{"compound": "AsInV", "space_group": "C2, #5", "method": "PBEsol", "energy of formation [eV per atom]": -0.01}
{"compound": "PbPt3S4Se4", "space_group": "P2/m", "method": "rVV10", "mean distance from the Pb site to its 6 nearest neighbours [Å]": 2.806}
{"compound": "Al2BaO6Sn", "space_group": "R32, #155", "method": "PBE", "hole mass (harmonic mean over directions) [m_e]": 1.209}
{"compound": "AsBi3Nb2Ta2", "space_group": "C2, #5", "system": "+2% biaxial strain in the (001) plane, other dimensions held", "method": "LDA", "mean distance to the nearest neighbour [Å]": 2.734, "shortest distance from Bi to its first shell of neighbours [Å]": 2.796, "longest distance from Bi to its first shell of neighbours [Å]": 2.956}
{"compound": "CdCl2-type Cl2Ni", "space_group": "R-3m, #166", "system": "-3% biaxial strain in the (0001) plane, other dimensions held", "method": "vdW-DF-C09", "net moment [μB per atom]": 0.67}
{"compound": "Mg2N4SiSn", "space_group": "C2, #5", "method": "PBEsol", "remark": "doubtful", "hole mass (harmonic mean over directions) [m_e]": 4.149}
{"compound": "Mn3O6Ti", "space_group": "R3, #146", "method": "PBE", "remark": "doubtful", "hole mass (harmonic mean over directions) [m_e]": 1.452}
{"compound": "BaHf2O6Sr", "space_group": "Cmmm, #65", "system": "+1.5% uniaxial strain along [100], other dimensions held", "method": "PBEsol", "calculated smallest direct gap [eV]": 3.813}
{"compound": "GeTe", "system": "sheet", "method": "PBEsol", "mean distance to the nearest neighbour [Å]": 2.698, "height between the outermost atoms [Å]": 3.034, "lattice constant a [Å]": 4.168, "lattice constant b [Å]": 4.233, "mean distance from the Te site to its 3 nearest neighbours [Å]": 2.806}
{"compound": "BaBi2CaSb2", "space_group": "Cm, #8", "method": "PET-OMAD-S (machine-learned potential)", "remark": "without LO-TO splitting", "top optical phonon [cm⁻¹]": 168}
{"compound": "rock-salt FNa", "system": "at 6 GPa", "method": "GW (G₀W₀@PBE)", "calculated smallest direct gap [eV]": 11.55, "experimental value": "FNa (Fm-3m) at ambient pressure: band gap 11.5 eV"}
{"compound": "O3RuSr", "space_group": "P4/mbm, #127", "method": "MACE-MPA-0 (machine-learned potential)", "volume [Å³ per atom]": 12.6, "experimental value": "O3RuSr (Pnma): volume 12.08 Å³/atom (diffraction)"}